Computed values

Calculations on Rb2CaMgAs2 (space group P-4m2) (on the lattice of Rb2CaMgSb2) with SOGGA (remark: without LO-TO splitting) yield an ω_max(Γ) of 218 cm⁻¹. When unstrained HfSiO4 (I41/amd) is measured, the highest zone-centre phonon is 1018 cm⁻¹ (Raman spectroscopy). With GGA-PBEsol, we obtain for hafnon (HfSiO₄) (-1% [110] uniaxial strain) (remark: without LO-TO splitting) an ω_max(Γ) of 1009 cm⁻¹.